Computed values

BaCaPdCd in R3m | r2SCAN | volume: 32.3 Å³/atom
TiMoHfN3 in P-3m1 | PET-OMAD-S (machine-learned potential) (remark: without LO-TO splitting) | top optical phonon: 572 cm-1
In2SnTe4S in P1 | PET-OMAD-S (machine-learned potential) | shear modulus (Hill average): 8.43 GPa | Young's modulus (Hill average): 21.38 GPa | highest zone-centre vibration of the computed cell: 270.6 cm⁻¹ | Poisson's ratio (Hill average): 0.268 | longitudinal speed of sound in a polycrystal: 2.271 km/s | transverse speed of sound in a polycrystal: 1.278 km/s
PdPtFeTa in I-4m2 | r2SCAN | net moment: 0.52 μB/atom
Al4CdAs4S in R3m, biaxially strained by +0.75% in the (0001) plane | PET-MAD-S 1.6 (machine-learned potential) | energy relative to the unstrained cell: 1.149 meV/atom | mean in-plane stress, positive in tension: 1.043 GPa
ZnSrAsI in R-3m | HISS | computed band gap: 1.51 eV
zinc aluminum sulfide (ZnAl2S4) in R-3m | r2SCAN+D3(BJ) (remark: without LO-TO splitting) | top optical phonon: 598 cm-1
CdPb2SSe2 in P-3m1 | TM | mean electron mass: 0.16 m_e
LiBaN in P42/mmc, on the lattice of LiSrN | r2SCAN | density of states within about 0.2 eV of the Fermi level: 0.066 states/eV per atom
Fe2Sr3O5 in Immm | SevenNet-l3i5 (machine-learned potential) | lowest optical phonon at the zone centre (negative if imaginary): 63.35 cm⁻¹
PtFrH in Cmcm | PET-MAD-S 1.6 (machine-learned potential) | lowest optical phonon at the zone centre (negative if imaginary): 13.70 cm⁻¹
BaZnAsF in P4/nmm | PBEsol | lattice constant a: 4.196 Å | lattice constant c: 9.399 Å | density: 5.953 g/cm³ | mean distance to the nearest neighbour: 2.589 Å; vs measured: a = 4.238, c = 9.528 Å (tetragonal ZrCuSiAs-type, 300 K, powder XRD)